[DFT-r2SCAN] monoclinic Zr7C3Se6 (space group No. 12): volume = 19 Å3/atom
[DFT-r2SCAN] L12 Fe3Pt (space group No. 221): volume = 13 Å3/atom [experiment: volume = 12.97 Å³/atom (diffraction)]
[r2SCAN, from the Fermi surface] Sn4SbTe2 (space group R-3m): average plasma frequency ω_p = 1.52 eV
[DFT-HSE06] rhombohedral CeIn4Al3(BO3)8 (space group No. 148): calculated VBM–CBM gap = 2.9 eV